With PET-OMat-S (machine-learned potential), we obtain for CoNi2RuSi8 (space group P2/m, No. 10) a formation energy from the elements of -0.37 eV atom⁻¹.

With DFT-PBE, we obtain for CoMoRe6 (space group P-6m2, No. 187) ((11-20) plane strained biaxially by +2%) (remark: doubtful: the average over energy may be far from the value at the Fermi level itself, and can even change the other way) a density of electronic states g(E) within roughly 0.2 eV on either side of the Fermi level of 0.894 states/eV per atom.

Calculations on an atomically thin sheet of MoSe6Te2W3 (uniaxial strain of -1% in the sheet plane, transverse to the shortest primitive vector) with DFT-PBEsol yield a lateral strain ε_lat (in-plane) of 0.176 %.

Calculations on GePd6Si2 (space group P-6, No. 174) (pressurized to 9 GPa) with DFT-PBEsol yield a relative volume change of -4.152 %.

Calculations on O6PbRu2Sr (space group I-42m, No. 121) ((110) plane strained biaxially by -1%) with optB88-vdW yield a computed bandgap of 0.00 eV.

Calculations on cubic BaTiO3 (space group Pm-3m) (started as Pmmm) with DFT-PBE yield a V/N of 13.1 A^3/atom. When it is measured, the volume is 12.89 Å³/atom (diffraction).

With DFT-PBE, we obtain for austenite (elemental iron) (remark: not the ground state) a second-order elastic constant C12 of 151.6 GPa, a second-order elastic constant C44 of 185.1 GPa, a max. atomic spin moment m_s of 1.066 μ_B, a Voigt-Reuss-Hill Poisson ratio ν_VRH of 0.230, a v_L (polycrystal) of 6.804 km s⁻¹ and a transverse elastic wave velocity in the polycrystal of 4.028 km s⁻¹. As measured, it has a C12 of 122 GPa (fcc, 1428 K), a C44 of 77 GPa (γ (fcc), single crystal, 1428 K, adiabatic, approximate) and an ordered moment of 0.7 μB (fcc, for Fe, metastable fcc phase). As measured, Fe (Im-3m) has a longitudinal speed of sound of 5950 m/s (polycrystal, electrolytic). As measured, Fe (α, Im-3m) has a Poisson's ratio of 0.28 (293 K) and a transverse speed of sound of 3.24 km/s (298 K).

Calculations on GeInScSe4 (space group I-4m2, No. 119) (uniaxial strain ∥ [001]: -2%) with DFT-PBEsol yield a density of electronic states g(E) within roughly 0.2 eV on either side of the Fermi level of 0.198 states/eV per atom, an energy relative to the unstrained structure of 3.469 meV atom⁻¹ and a σ_uniaxial (tensile > 0) of -2.329 GPa.